Calculated properties

Within GGA-PBE, TlGeBrI2 (No. 8) (remark: without LO-TO splitting) is found to have a highest Γ-point phonon frequency of 174 cm⁻¹.
Within SevenNet-l3i5 (machine-learned potential), GaB3P2Sb2 (No. 160) (remark: without LO-TO splitting) is found to have a highest Γ-point phonon frequency of 815 cm⁻¹.
Within GGA-PBE, CoAl3 (Pm-3m) (-3% uniaxial strain along [111]) (remark: without LO-TO splitting) is found to have a highest Γ-point phonon frequency of 426 cm⁻¹.
Within SevenNet-0 (machine-learned potential), Al3BiLa2O9 (No. 65) (remark: without LO-TO splitting) is found to have a highest Γ-point phonon frequency of 733 cm⁻¹.
Within PET-OMAD-S (machine-learned potential), InBAs2 (No. 115) (+1.5% isotropic strain within the (001) plane) (remark: without LO-TO splitting) is found to have a highest Γ-point phonon frequency of 557 cm⁻¹.
An atomically thin sheet of MoTe2 (biaxial in-plane strain ε = +1%) was studied in LDA (remark: without LO-TO splitting), where its highest Γ-point phonon frequency equals 294 cm⁻¹.
Within GGA-PBE, 2H-SiC (No. 186) (-3% strain along [1-100], no Poisson relaxation) (remark: without LO-TO splitting) is found to have a highest Γ-point phonon frequency of 835 cm⁻¹. Experiment gives unstrained SiC (3C (zinc blende), F-43m) a highest zone-centre phonon of 797.5 cm⁻¹ (292 K, FTIR reflectance).
Within PET-MAD-S 1.6 (machine-learned potential), D022 Al3Mo (remark: without LO-TO splitting) is found to have a highest Γ-point phonon frequency of 396 cm⁻¹.
Ba2ZrTiO6 (Fm-3m) was studied in GGA-PBEsol (remark: without LO-TO splitting), where its highest Γ-point phonon frequency equals 770 cm⁻¹.
Ga5P2As2Sb (No. 119) was studied in GFN1-xTB (tight binding) (remark: without LO-TO splitting), where its highest Γ-point phonon frequency equals 319 cm⁻¹.
YSc2GaN4 (R3m) (on the lattice of YSc2InN4) was studied in r²SCAN (remark: without LO-TO splitting), where its highest Γ-point phonon frequency equals 600 cm⁻¹.
Within SevenNet-l3i5 (machine-learned potential), NbZr3O8 (No. 38) (remark: without LO-TO splitting) is found to have a highest Γ-point phonon frequency of 634 cm⁻¹.
Sn8CaSr7O24 (No. 221) was studied in rigid-ion Morse (force field) (remark: without LO-TO splitting), where its highest Γ-point phonon frequency equals 890 cm⁻¹.
Ta2O5 (No. 12) was studied in GGA-PBEsol (remark: doubtful: it relaxed to a cell whose proportions differ from the given one's by over 8%; without LO-TO splitting), where its highest Γ-point phonon frequency equals 999 cm⁻¹.
zinc-blende GaN was studied in GGA-PBEsol (remark: without LO-TO splitting), where its highest Γ-point phonon frequency equals 534 cm⁻¹. Experiment gives it a highest zone-centre phonon of 552 cm⁻¹.
AlTlSSe (No. 160) (+2.25% isotropic strain within the (0001) plane) was studied in optB88-vdW (remark: without LO-TO splitting), where its highest Γ-point phonon frequency equals 337 cm⁻¹.
In4Se3S (No. 156) was studied in PBE+D3(BJ) (remark: without LO-TO splitting), where its highest Γ-point phonon frequency equals 262 cm⁻¹.
Al2SeS (No. 187) was studied in PBE+D3(BJ) (remark: without LO-TO splitting), where its highest Γ-point phonon frequency equals 483 cm⁻¹.
Within GGA-PBEsol, Hf2Y2O5Se2 (No. 139) (P = 4 GPa) (remark: without LO-TO splitting) is found to have a highest Γ-point phonon frequency of 892 cm⁻¹.
Cs2Mn3N2Se (P6/mmm) was studied in MACE-MPA-0 (machine-learned potential) (remark: not the ground state; without LO-TO splitting), where its highest Γ-point phonon frequency equals 852 cm⁻¹.
stishovite (SiO2) (P42/mnm) was studied in LDA (remark: without LO-TO splitting), where its highest Γ-point phonon frequency equals 944 cm⁻¹. As measured, SiO2 (P42/mnm) has a highest zone-centre phonon of 967 cm⁻¹ (rutile (stishovite), Raman scattering).
Within GGA-PBEsol, SnNi (No. 62) (-2.25% [001] uniaxial strain) (remark: without LO-TO splitting) is found to have a highest Γ-point phonon frequency of 223 cm⁻¹.
TiScN2 (No. 123) was studied in PET-OMat-S (machine-learned potential) (remark: without LO-TO splitting), where its highest Γ-point phonon frequency equals 581 cm⁻¹.
Within MACE-MPA-0 (machine-learned potential), TaLuO4 (No. 115) (remark: without LO-TO splitting) is found to have a highest Γ-point phonon frequency of 657 cm⁻¹.
MgRuP2 (R3m) was studied in PET-MAD-S 1.6 (machine-learned potential) (remark: without LO-TO splitting), where its highest Γ-point phonon frequency equals 437 cm⁻¹.
LiPtGe2 (No. 58) was studied in SevenNet-l3i5 (machine-learned potential) (remark: without LO-TO splitting), where its highest Γ-point phonon frequency equals 484 cm⁻¹.
Within PET-OMAD-S (machine-learned potential), In3SbS3 (No. 161) (remark: without LO-TO splitting) is found to have a highest Γ-point phonon frequency of 302 cm⁻¹.
RuCoNi (Cm) was studied in SevenNet-0 (machine-learned potential) (remark: without LO-TO splitting), where its highest Γ-point phonon frequency equals 289 cm⁻¹.
HfSiO4 (No. 119) (+0.75% isotropic strain within the (001) plane) was studied in LDA (remark: without LO-TO splitting), where its highest Γ-point phonon frequency equals 806 cm⁻¹. When unstrained HfSiO4 (I41/amd) is measured, the highest zone-centre phonon is 1018 cm⁻¹ (Raman spectroscopy).
GaInAg2O4 (No. 10) was studied in MACE-MPA-0 (machine-learned potential) (remark: without LO-TO splitting), where its highest Γ-point phonon frequency equals 568 cm⁻¹.
Ga3As2Bi (No. 119) was studied in GGA-PBE (remark: without LO-TO splitting), where its highest Γ-point phonon frequency equals 230 cm⁻¹.
Within PET-OMAD-S (machine-learned potential), an atomically thin sheet of BiTeI (biaxial in-plane strain ε = +0.75%) (remark: without LO-TO splitting) is found to have a highest Γ-point phonon frequency of 146 cm⁻¹.